Simulation summary

* MgB2C4 in C2/c: r²SCAN shear modulus 107 GPa, tensile modulus 263 GPa
* rhombohedral Cs8AuTl6In5 in R-3: r2SCAN+rVV10 shear modulus 8 GPa, tensile modulus 19 GPa
* TiTcO4 in C2/m: r2SCAN+U shear modulus 93 GPa, tensile modulus 245 GPa
* MnNi2 in Immm: r²SCAN shear modulus 82 GPa, tensile modulus 211 GPa
* monoclinic BaY2Te4 in Cm: r2SCAN+rVV10 shear modulus 17 GPa, tensile modulus 44 GPa
* tetragonal Ni8Pt3Zn in P4/mmm: PBEsol shear modulus 95 GPa, tensile modulus 249 GPa
* tetragonal AlV2O4 in I41/amd: r2SCAN+U shear modulus 88 GPa, tensile modulus 233 GPa
* hexagonal CrRhP in P-62m: r²SCAN shear modulus 85 GPa, tensile modulus 221 GPa
* monoclinic copper monoxide in C2/c: r2SCAN+U shear modulus 29 GPa, tensile modulus 80 GPa; vs measured: shear modulus 47 GPa (polycrystal, measured elastic data extrapolated to full density), Young's modulus 125 GPa (polycrystal, measured elastic data extrapolated to full density)
* Fe11Co2Pt3 in Pm-3m: r²SCAN shear modulus 82 GPa, tensile modulus 216 GPa
* Ba2SrPb2Sn4 in Cmmm: r2SCAN+rVV10 shear modulus 20 GPa, tensile modulus 51 GPa
* tetragonal NbMn3C in P4/nmm: r²SCAN shear modulus 102 GPa, tensile modulus 239 GPa